First-principles data

[r2SCAN] Hf7Si (Im-3m): net magnetization = 0.00 μB/atom
[r2SCAN, at 300 K with vibrations] hexagonal TaCo₃ (P6₃/mmc): V(300 K) from r2SCAN with phonon contributions = 12.05 A^3/atom; vs measured: TaCo3 (Pm-3m): volume 12.36 Å³/atom (diffraction)
[r2SCAN+rVV10] CuCo2Se3 (P21/m): maximum atomic magnetic moment μ_max = 1.65 μ_B, volume magnetization μ0M = 0.00 T, unsigned degree of spin polarisation at EF = 0.00 %, min(E_non-FM) − EFM = -23 meV per magnetic atom
[HSE06] orthorhombic CaScVO₄ (Pnma): calculated Eg = 2.91 eV
[r2SCAN+U] orthorhombic RbAgFeF₆ (Cccm): net magnetization = 0.00 μB/atom
[r2SCAN] tetragonal NiAuB (P4/nmm): heat of formation = 0.12 eV atom⁻¹
[r2SCAN+rVV10] monoclinic HfRu₂Te₆ (Pm): net magnetization = 0.00 μB/atom
[r2SCAN+rVV10] triclinic CoAlCrBSe₆ (P1) (remark: the magnetic order is undecided): maximum atomic magnetic moment μ_max = 3.00 μ_B, volume magnetization μ0M = 0.10 T, unsigned degree of spin polarisation at EF = 12 %, min(E_non-FM) − EFM = -15 meV per magnetic atom